Yb2H3Br (space group P-3m1), same cell size and shape as Eu2H3Br; hybrid DFT (HSE06) (remark: 4f levels left out); computed smallest direct gap: 2.871 eV
Ruddlesden-Popper Sr2HfO4 (space group I4/mmm); DFT (r2SCAN); computed smallest direct gap: 4.431 eV
C22H14N2O2S (space group C2/c); r2SCAN+D4; computed smallest direct gap: 1.852 eV
Sr2CaAsPO8 (space group R3m); mBEEF; computed smallest direct gap: 5.413 eV
TlGeBiI6 (space group P312); hybrid DFT (HSE06); computed smallest direct gap: 2.470 eV; hole mass (harmonic mean over directions): 0.522 m_e
RbLiHgTe2 (space group I-4m2), same cell size and shape as CsLiHgTe2; LC-ωPBE; computed smallest direct gap: 5.792 eV
ordered Cd0.125Hg0.375Mg0.5S0.25Se0.75 (space group Cm), uniaxially strained by +2% along [010]; GW (G0W0@r2SCAN); computed smallest direct gap: 1.040 eV
ordered PbZnSe0.5Te1.5 (space group P3m1); r2SCANh; computed smallest direct gap: 1.364 eV
SrBa2As2 (space group P-3m1); hybrid DFT (HSE06); computed smallest direct gap: 1.203 eV
Cs2O (space group Pnnm); HSE06@PBE; computed smallest direct gap: 2.546 eV; vs experiment: Cs2O (R-3m): smallest direct gap 2.2 eV (powder, 4.2 K, optical absorption)
N-niobium pentoxide; HISS; computed smallest direct gap: 4.273 eV; vs experiment: Nb2O5 (orthorhombic, Pbam): band gap 3.5 eV
Ge2O3 (space group Pnma); rev-vdW-DF2; computed smallest direct gap: 2.768 eV
ordered K0.5Na0.5TaO3 (space group Amm2), +1.5% biaxial strain parallel to (100); DFT (PBEsol); computed smallest direct gap: 2.571 eV
ordered MgSe0.125Te0.875 (space group Fmm2), (100) plane strained biaxially by +1.5%, remaining dimensions unchanged; hybrid DFT (HSE06); computed smallest direct gap: 2.970 eV; hole mass (harmonic mean over directions): 0.713 m_e; energy relative to the unstrained cell: 3.884 meV/atom; mean in-plane stress, positive in tension: 1.257 GPa
NaBa2Sr2B3N6 (space group Fmmm), same cell size and shape as NaSr2Pb2B3N6; rev-vdW-DF2; computed smallest direct gap: 2.380 eV
Sc2In3YN6 (space group P3m1); WC; computed smallest direct gap: 1.443 eV
Sr2CuAuO4 (space group C2/m); hybrid DFT (HSE06); computed smallest direct gap: 2.858 eV
Cs2HI (space group P4/mbm), +1% biaxial strain parallel to (001); HSE06@PBE; computed smallest direct gap: 3.929 eV
ordered Cd0.6Zn0.4S0.2Te0.8 (space group R3m); hybrid DFT (HSE06); computed smallest direct gap: 0.988 eV; hole mass (harmonic mean over directions): 0.274 m_e
In3Ga4SbAs6 (space group Cm); hybrid DFT (HSE06); computed smallest direct gap: 0.314 eV
Pb2GeO4 (lead orthogermanate) (space group I4/mmm), same cell size and shape as Ca2GeO4; hybrid DFT (HSE06); computed smallest direct gap: 3.150 eV; median energy of the optical transitions: 7.886 eV
BaSr3S4 (space group P4/mmm); DFT-LDA; computed smallest direct gap: 2.034 eV
C31H27NO (space group P1); SCC-DFTB+LJ (tight binding); computed smallest direct gap: 2.299 eV
PbZnTe2 (space group P3m1); DFT-LDA; computed smallest direct gap: 1.062 eV
rutile magnesium fluoride, -2% biaxial strain parallel to (001); DFT (r2SCAN); computed smallest direct gap: 8.250 eV; vs experiment: unstrained MgF2 (P42/mnm): band gap 12.0 eV
CF5NS2 (space group P-1); rev-vdW-DF2; computed smallest direct gap: 2.756 eV
C4H10 (space group P2_1/c); HISS; computed smallest direct gap: 9.261 eV
Tl2Pd3Se4 (space group Fmmm); LC-ωPBE; computed smallest direct gap: 4.112 eV
K2CdGe (space group Cmcm), at a pressure of 2 GPa; hybrid DFT (HSE06); computed smallest direct gap: 0.664 eV
ZnSe (zinc selenide); DFT (r2SCAN); computed smallest direct gap: 1.874 eV; vs experiment: band gap 2.67 eV (300 K, direct)
HfSn2Se3S3 (space group R3); HSE06+D3(BJ); computed smallest direct gap: 1.569 eV
rock-salt yttrium nitride (space group Fm-3m), (110) plane strained biaxially by +1.6%, remaining dimensions unchanged; hybrid DFT (HSE06); computed smallest direct gap: 1.578 eV; energy relative to the unstrained cell: 9.400 meV/atom; mean in-plane stress, positive in tension: 6.452 GPa; vs experiment: unstrained YN (Fm-3m): smallest direct gap 1.45 eV (powder, optical absorption edge)